{"formula": "rock-salt LaSe", "xc": "revTPSS", "formation energy per atom [eV/atom]": -2.1, "expt.": "formation enthalpy -398.5 kJ/mol (298 K)"}
{"formula": "A15 Mo3Ga", "xc": "SCAN", "formation energy per atom [eV/atom]": -0.2, "expt.": "formation enthalpy -66.4 kJ/mol (powder, high-temperature direct synthesis calorimetry)"}
{"formula": "K3NaSn3Se8", "sg": "P4/nbm", "xc": "DFT-r2SCAN", "formation energy per atom [eV/atom]": -0.9}
{"formula": "tetragonal WOCl4", "sg": "I4, tetragonal", "xc": "DFT-HSE06", "formation energy per atom [eV/atom]": -1.2, "expt.": "formation enthalpy -689 kJ/mol (tetragonal)"}